Ir3Ni (space group P-6m2) by PBEsol -> volume 13.3 Å^3/atom
Be1 Hg1 Mg2 Te4 (space group P-42m) by MACE-MPA-0 (machine-learned potential) -> isotropic shear modulus μ (Hill approximation) 14.65 GPa, Hill-averaged Young's modulus 39.09 GPa, largest normal-mode wavenumber at the simulation cell's Brillouin-zone center 403.4 cm⁻¹, mixing energy relative to Be$_{3}$HgTe$_{4}$ and Mg$_{3}$HgTe$_{4}$ in the P$\bar{4}$3m structure 21.64 meV atom⁻¹, Poisson's ratio ν$_{H}$ in the Hill approximation 0.334, longitudinal sound velocity v$_{l}$ (polycrystalline) 3.428 km/s
ordered KI$_{0.25}$Cl$_{1.75}$ (space group P1) by PET-OMAD-S (machine-learned potential) -> bulk modulus B$_{0}$ 12 GPa
magnesium selenate (MgSeO$_{4}$) (space group Pmn2$_{1}$) by r²SCAN+D3(BJ) -> volume 11.5 Å^3/atom
Au$_{5}$Ni (space group P4/mmm), on the lattice of Pt5Ni by r2SCAN -> DOS within ~0.2 eV of E$_{F}$ 0.405 states/eV per atom
YRhAuIn (space group Pmmm) by r²SCAN+SOC -> heat of formation -0.65 eV atom⁻¹
RbCaSbBr6 (space group P312) by MACE-MPA-0+D3(BJ) (machine-learned potential) -> heat of formation -1.65 eV atom⁻¹
Sr$_{4}$SnTe$_{5}$ (space group R$\bar{3}$m) by PBEsol -> second-order elastic constant C$_{13}$ 28.32 GPa, second-order elastic constant C$_{33}$ 57.48 GPa, second-order elastic constant C$_{44}$ 32.56 GPa, Poisson's ratio ν$_{H}$ in the Hill approximation 0.254, longitudinal sound velocity v$_{l}$ (polycrystalline) 3.578 km/s, v$_{t}$ (polycrystal) 2.055 km/s
CsCuSe (space group Cmcm), +1.2% uniaxial strain along [100] by PBEsol -> static ε$_{r}$ 8.0
ordered Ta$_{0.5}$Nb$_{0.5}$Pt (space group C2/m), +2.4% biaxial strain in the (001) plane by PBEsol -> lowest zone-center optical phonon frequency (negative if imaginary) 62.00 cm⁻¹
Zr$_{2}$N$_{2}$O (space group I4/mmm) by vdW-DF3-opt1 -> lowest zone-center optical phonon frequency (negative if imaginary) 158.2 cm⁻¹
MgBe2N2 (space group P-3m1) by HSE06 -> volume 7.5 Å^3/atom [measured: volume 7.70 Å³/atom (diffraction)]